Computed values

Ba1 Hf2 O6 Sr1 (Cmmm), +0.75% [100] uniaxial strain | HSE06@PBE | theoretical direct band gap 5.563 eV
Ca1 Co2 La2 (C2/c) | DFT (PBE) | cell parameter a 11.85 Å | b lattice parameter 6.129 Å | lattice parameter c 7.598 Å | angle between the a and c axes of the conventional cell 105.0 deg
Cd2Re2O7 (Fd-3m) | WC | theoretical band gap Eg 0.00 eV; vs experimental value: band gap 0 eV (pyrochlore, a metal, no gap)
HfTi3VN5 (Cm), +2% biaxial strain in the (100) plane | r2SCAN meta-GGA (remark: doubtful) | E(ε) − E(0) 12.65 meV atom⁻¹
Al3 Cu1 Ti2 (Cm), biaxial ε∥ = -1.5%, (010) plane | EAM (force field) | E(ε) − E(0) 2.158 meV atom⁻¹ | average in-plane stress (tensile positive) -1.476 GPa
Co3Ni4Cu3 (P3m1), -3% biaxial strain in the (0001) plane | DFT (PBEsol) | out-of-plane strain normal to (0001) 1.915 %
A15 Nb3Pt (Pm-3n), at 8 GPa | DFT (PBEsol) | lowest zone-center optical phonon frequency (negative if imaginary) 73.65 1/cm
Al2 La1 O6 Y1 (P-3m1) | DFT (PBE) | c13 136.7 GPa | c33 256.3 GPa | c44 112.8 GPa
cadmium monosulfide (CdS) (P63mc), +1.5% [0001] uniaxial strain | Stillinger-Weber (force field) | E(ε) − E(0) 1.917 meV atom⁻¹ | longitudinal stress in uniaxial tension (+) or compression (−) 1.652 GPa
Ag1 Cu2 N1 (P4/mmm) | DFT (PBE) (remark: doubtful: so small a gap may close between the k-points) | theoretical band gap Eg 0.02 eV
SnZnO2 (R3m) | DFT (PBE) (remark: doubtful: the gap is so narrow that the bands may be crossed or inverted) | theoretical direct band gap 0.703 eV
Br6 Cs2 Pb1 Sn1 (P4/mmm), +1.2% [100] uniaxial strain | PBE0 | theoretical direct band gap 2.444 eV
hcp Co (P63/mmc) | CHGNet 0.3.0 (machine-learned potential) | G_Hill 33.67 GPa | modulus of elasticity (Hill average) 90.91 GPa | c11 181.2 GPa | c12 92.39 GPa | c13 48.81 GPa | c33 173.1 GPa; vs experimental value: shear modulus 76.5 GPa, Young's modulus 213 GPa, C11 307.1 GPa (hexagonal, single crystal, adiabatic), C12 159 GPa (hexagonal, single crystal, 298 K), C13 102.7 GPa (single crystal, 300 K), C33 358.1 GPa (single crystal, 300 K)
Lu3Co6Ge2 (Im-3m) | DFT (PBE) | highest spin moment of any atom 0.690 μ_B
Ba1 Cs1 I3 (Pnma) | r2SCAN meta-GGA | mh* (harmonic average over directions) 1.173 m0
rock-salt lanthanum monoarsenide | CHGNet 0.3.0 (machine-learned potential) (remark: without LO-TO splitting) | highest-frequency Γ mode without LO–TO splitting 64 1/cm
Fe2 Na2 O7 Tl2 (P-3m1) | PBE+U | formation energy per atom -1.17 eV/atom
B1 Ga3 N8 Sb4 (Pm) | DFT (PBE) | avg. NN distance at the Sb site (4 neighbors) 2.343 Å
Cr4 Lu1 Mn3 O12 (Im-3) | PBE+U | total magnetic moment per atom 1.20 μB/atom
HgBiAlTe4 (I-4) | PET-OMAD-S (machine-learned potential) | G_Hill 6.09 GPa | modulus of elasticity (Hill average) 16.94 GPa | c11 40.98 GPa | c12 30.78 GPa | c13 18.60 GPa | c33 26.71 GPa
SiGe (P-6m2), -0.5% biaxial strain in the (10-10) plane | PET-OMat-S (machine-learned potential) | E(ε) − E(0) 0.596 meV atom⁻¹ | average in-plane stress (tensile positive) -0.858 GPa
Ca2 K3 O6 Sb1 (Fddd) | DFT (PBEsol) | me* 0.44 m0
Ta2TiVSi4 (P2/m) | DFT (PBEsol) | mean atomic volume 15.9 Å³ per atom
Al1 Ga2 N4 Sc1 (Cm) | PET-MAD-S 1.6 (machine-learned potential) (remark: without LO-TO splitting) | highest-frequency Γ mode without LO–TO splitting 717 1/cm
Ge1 Ru4 Si3 (R3) | DFT (PBE) | mean atomic volume 13.6 Å³ per atom
Al1 As1 Ga1 Sb1 (P3m1), at the lattice parameters of GaAlPSb | DFT (PBE) | bulk modulus 71 GPa
Al2 Ba1 O6 Zr1 (R32) | GLLB-SC | theoretical band gap Eg 5.64 eV
Mo1 Nb1 O8 V1 (Cm) | r2SCAN meta-GGA | cell parameter a 20.01 Å | b lattice parameter 3.729 Å | lattice parameter c 3.962 Å | mass density 4.133 g/cc | avg. NN distance rNN 1.779 Å | angle between the a and c axes of the conventional cell 90.59 deg
gallium monosulfide (GaS), two-dimensional (2D) nanosheet | HSE06 hybrid DFT | electron affinity 3.48 eV
Ag1 Sn2 (Fm-3m) | DFT (PBE) | G_Hill 2.81 GPa | modulus of elasticity (Hill average) 8.28 GPa | c11 70.50 GPa | c12 47.31 GPa | c44 0.44 GPa
Hf3 O8 Zr1 (P-42m), biaxial ε∥ = +1%, (001) plane | GLLB-SC | me* 1.13 m0
Ge2 Si3 (Cm), under biaxial strain of -3% in the (010) plane, other dimensions fixed | CHGNet 0.3.0 (machine-learned potential) | E(ε) − E(0) 22.45 meV atom⁻¹ | average in-plane stress (tensile positive) -5.981 GPa